DFT results

K2Na2Ag2SbBi (Pm) was studied in HSEsol, where its calculated band gap equals 1.27 eV.
The (001) surface of AuSbS2 (P-1) (11.9 Å film) was studied in MGGAC, where its electron affinity χ equals 4.46 eV.
Within vdW-DF3-opt2, Hf6CN2 (P-31m) is found to have an electronic density of states near the Fermi level (within about 0.2 eV) of 0.872 states/eV per atom.
Within HSE, the neutral point defect V_Bi (site 3 of 3) in Ba5Bi3O (Fmmm) (supercell size: 36 atoms) (remark: doubtful: a missing or small moment may come from starting with too little spin, or none) is found to have a calculated occupied-unoccupied gap of 0.000 eV.
The neutral point defect V_Ni in PuNi2Si2 (I4/mmm) (40-atom supercell, elemental reference states) was studied in GGA-PBEsol, where its formation enthalpy equals 1.86 eV.
Within HSE, the neutral point defect V_P (site 2 of 4) in InAl5P4As2 (Pm) (24-atom supercell, elemental reference states) (remark: doubtful: it includes the strain energy of another functional's geometry) is found to have a formation enthalpy of 4.43 eV.
Within r²SCAN, ordered AgAl0.25Ga0.75Se2 (P1) is found to have an electron band mass of 0.12 m_e.
Within r²SCAN, the (0 1 0) YWN3 surface (Ama2) (21.7 Å thick) is found to have a surface energy of 1.09 J/m².
Na2PtI6 (R-3) was studied in rev-vdW-DF2, where its volume equals 35.1 Å³ per atom.
Within r²SCAN, the neutral point defect Ti_i in TiNbAlN (P-6m2) (supercell size: 32 atoms) is found to have an electronic density of states near the Fermi level (within about 0.4 eV) of 0.478 states/eV per atom.
the (11-20) LiCrSe2 surface (R-3m) (3.7 Å thick) was studied in PBEsol+U+SOC (remark: doubtful: it includes the strain energy of another functional's geometry), where its surface energy equals 0.67 J/m².
Re substituting for Nb in BaNb2O6 (Pbam) (1 in 8) was studied in DFT-LDA (remark: doubtful: the moment doesn't fit the electron count, so bands are partly filled on this k-mesh), where its net spin magnetization integrated over the cell equals 1.892 Bohr magnetons and its largest local magnetic moment (spin contribution) equals 1.090 Bohr magnetons.
the (1 0 0) Mg2Rh2Al surface (P4/mbm) (9.4 Å thick) was studied in r²SCAN, where its workfunction equals 3.67 eV.
Within HSE, the neutral point defect V_Ni (4-fold site) in Y2CoNi3Ga4 (P-4m2) (supercell size: 30 atoms) is found to have an electronic density of states near the Fermi level (within about 0.4 eV) of 0.465 states/eV per atom.
Within BEEF-vdW, a (100) film of LaPdGaAl2 (about 9 Å thick ({100} on the underlying tetragonal axes), with Si for the outermost Al) is found to have a workfunction of 4.01 eV.
Within N12, the (1 1 0) Hf5Te4 surface (I4/m) (15.0 Å thick) is found to have an electronic density of states near the Fermi level (within about 0.2 eV) of 0.562 states/eV per atom.
the (0 0 1) AlP surface (P42/mnm) (15.6 Å thick) was studied in GGA-PBEsol, where its surface energy equals 0.92 J/m².
Within AM05, CsLiTeBr4Cl2 (C2) is found to have a formation energy of -1.09 eV per atom.
Within r²SCAN, the neutral point defect V_Al in Mn2AlSi (P4/mmm) (32-atom supercell, elemental reference states) (remark: doubtful: the cells may be in different spin or electronic states, so their differences needn't come from the stated change) is found to have a formation enthalpy of 0.72 eV.
Within GGA-PBEsol, the (11-20) Ru2Ni2Cu3 surface (R3m) (3.9 Å thick) is found to have a surface energy of 2.52 J/m².
Al substituting for Hg (site 3 of 3) in Cd3Hg3S5Te (P3m1) (1 in 9) was studied in r²SCAN, where its lattice constant a equals 4.257 Å, its c-axis lattice parameter equals 20.65 Å, its average distance from the dopant site to its 4 nearest neighbors equals 2.302 Å and its relative variation of the volume per atom equals -0.649 %.
Within r²SCAN, the (0 1 0) Hf3NbCN2 surface (Imm2) (11.3 Å thick) is found to have a surface energy of 1.59 J/m².
Within SOGGA11-X, the point defect Pt_Si in stishovite (SiO2) (1 out of 16) is found to have a calculated widest band gap in the vicinity of the Fermi level of 7.552 eV and a calculated occupied-unoccupied gap of 7.552 eV. When undoped SiO2 (P42/mnm) is measured, the optical gap is 8.75 eV (single crystal, 290 K, optical absorption threshold).
Sr3Ca3HfO8 (C2/m) was studied in GGA-PBEsol (remark: doubtful), where its directional harmonic mean hole mass ⟨1/mh*⟩⁻¹ equals 1.139 m_e.
Within GGA-PBEsol, B substituting for N (site 2 of 2) in Ta5CN4 (P-6m2) (1 in 16) is found to have an electronic density of states near the Fermi level (within about 0.4 eV) of 0.392 states/eV per atom.
The neutral point defect V_Se in Cr5Te6Se2 (C2/m) (supercell size: 26 atoms) was studied in HISS, where its net spin magnetization integrated over the cell equals 30.18 Bohr magnetons and its largest local magnetic moment (spin contribution) equals 3.656 Bohr magnetons.
The point defect F_O in haydeeite (MgH6Cu3O6Cl2) (1 out of 18) was studied in GGA-PBEsol, where its net spin magnetization integrated over the cell equals 8 Bohr magnetons and its largest local magnetic moment (spin contribution) equals 0.630 Bohr magnetons.
Within SOGGA, the (10-10) ordered Sn0.25Si0.25Ge0.5 surface (P-3m1) (14.3-Å-thick slab passivated with hydrogen) is found to have an electron affinity χ of 4.03 eV.
V substituting for Ti in ilmenite NiTiO3 (R-3) (1 in 8) was studied in r2SCAN0 (remark: not the ground state; doubtful), where its calculated widest band gap in the vicinity of the Fermi level equals 3.634 eV, its calculated occupied-unoccupied gap equals 3.634 eV, its net spin magnetization integrated over the cell equals 15 Bohr magnetons and its largest local magnetic moment (spin contribution) equals 1.759 Bohr magnetons.
The point defect P_Ge (site 4 of 8) in ordered Sn0.1875Si0.3125Ge0.5 (R3m) (x_P = 12.5%) was studied in r²SCAN, where its lattice constant a equals 4.087 Å, its c-axis lattice parameter equals 78.46 Å, its average distance from the dopant site to its 4 nearest neighbors equals 2.369 Å and its relative variation of the volume per atom equals -1.359 %.
Sc2NbZn (P4/mmm) was studied in r²SCAN, where its calculated band gap equals 0.00 eV.
Within r²SCAN, the (11-20) InSnSb surface (R3m) (4.2 Å thick) is found to have a surface energy of 0.38 J/m².